DFT results

[PET-OMat-S (machine-learned potential)] C15 CaAl2 (remark: without LO-TO splitting): highest-frequency Γ mode without LO–TO splitting = 342 cm⁻¹
[PBEsol] In4NP2As in Amm2, at a pressure of 8 GPa: density of states within about 0.2 eV of the Fermi energy = 0.112 states/eV per atom
[r2SCAN+rVV10] Ba2SnTiO6 in P4/mmm, uniaxially strained by +1% along [100]: calculated direct gap Eg,dir = 2.362 eV
[LDA] Ti3Co3GeSi2 in P-6, -2.4% uniaxial strain along [1-100]: volume per atom = 12.3 Å3/atom
[GFN1-xTB (tight binding)] Ga3AlN4 in Pm, -2.25% biaxial strain in the (001) plane: volume per atom = 12.4 Å3/atom
[PBEsol] MnFe2Pd4Ni5 in P4mm, under biaxial strain of -3.6% in the (110) plane, other dimensions fixed: net magnetization = 1.16 Bohr magnetons per atom
[CHGNet 0.3.0 (machine-learned potential)] NaBaHfBiO6 in F-43m: volume per atom = 14.8 Å3/atom
[MACE-MPA-0 (machine-learned potential)] ZrTi7Si8 in Pmmm, uniaxially strained by +1% along [100]: strain energy = 0.178 meV atom⁻¹, uniaxial tensile stress (negative in compression) = 0.400 GPa
[revPBE] PbSe (lead selenide), 2D sheet, uniaxial strain of +1% in the sheet plane, transverse to the shortest primitive vector, no Poisson relaxation: CBM effective mass = 0.13 mₑ
[r2SCAN] NbTi3O8 in Pmm2, ε_biax = +1.5% in the (100) plane: cell length a = 3.817 angstrom, lattice constant b = 6.167 angstrom, cell length c = 9.081 angstrom, ρ = 2.832 g/cc, average nearest-neighbor distance = 1.884 angstrom, shortest O–X distance (X in the first shell) = 1.811 angstrom
[PBE] BaSrNb2O6 in P4/mmm, ε_biax = -2.25% in the (001) plane (remark: doubtful: it includes the strain energy of another functional's geometry): strain energy = 39.77 meV atom⁻¹
[PBEsol] L11 CuPt in R-3m: density of states within about 0.2 eV of the Fermi energy = 0.446 states/eV per atom, average band velocity magnitude at EF = 7.115 10⁵ m/s
[PBE] LiCuTi4S8 in F-43m: volume per atom = 18.3 Å3/atom
[vdW-DF-cx] diamond (carbon), uniaxially strained by -3% along [001] (remark: without LO-TO splitting): highest-frequency Γ mode without LO–TO splitting = 1350 cm⁻¹; vs expt.: unstrained C (diamond, Fd-3m): highest zone-centre phonon 1332 cm⁻¹ (single crystal, T2g, Raman)
[HSE06] CrPSe4, 2D sheet, in-plane strain: +1.5%, biaxial: net magnetization = 0.50 Bohr magnetons per atom
[PBE] PrRu2Si2 in I4/mmm: net magnetization = 0.43 Bohr magnetons per atom; vs expt.: saturation moment per atom 0.54 μB (single crystal, magnetization)